Formula & Space group & System & Functional & Remark & Result & experiment \\
\hline
LaAgO3 & Pm-3m & at 5 GPa & PBEsol & - & density of states within about 0.2 eV of the Fermi level 0.167 states/eV per atom & - \\
cubic perovskite strontium molybdenum trioxide & - & - & PBE & - & volume 12.9 Å³ per atom & - \\
YFe2NiGa6 & Pmmn & - & PBE & - & formation energy -0.36 eV per atom & - \\
Ba2ZrTiO6 & P4/mmm & +2% biaxial strain in the (100) plane, other dimensions held & PET-OMat-S+D3(BJ) (machine-learned potential) & - & energy relative to the unstrained cell 12.78 meV/atom; mean in-plane stress, positive in tension 7.022 GPa & - \\
Fe6Co5Ni & Cmmm & - & EAM (force field) & - & lowest optical phonon at the zone centre (negative if imaginary) 79.58 cm⁻¹ & - \\
YScAlN3 & Imm2 & +2.4% uniaxial strain along [001] & LDA & doubtful: the gap is so narrow that the bands may be inverted & hole mass (harmonic mean over directions) 0.394 m_e & - \\
Ba2ZnBi2 & Ibam & - & PBEsol+D3(BJ) & doubtful: the gap is so narrow that the bands may be crossed or inverted & theoretical band gap 0.07 eV & - \\
Hf4Sn2SiGeO16 & P-4m2 & - & SevenNet-l3i5 (machine-learned potential) & - & volume 12.4 Å³ per atom & - \\
Sc2InGaS6 & R3 & - & SevenNet-0 (machine-learned potential) & without LO-TO splitting & highest zone-center phonon 318 cm⁻¹ & - \\
rock-salt AgCl & Fm-3m & - & PET-OMAD-S (machine-learned potential) & - & volume 20.2 Å³ per atom & volume 21.33 Å³/atom (diffraction) \\
Sc3InN4 & P-43m & - & PBE & - & volume 14.9 Å³ per atom & - \\
Co4Al3Fe & P4/mmm & P4/mmm order with 50% unlike pairs & PBE & - & magnetic moment 0.64 μB per atom & - \\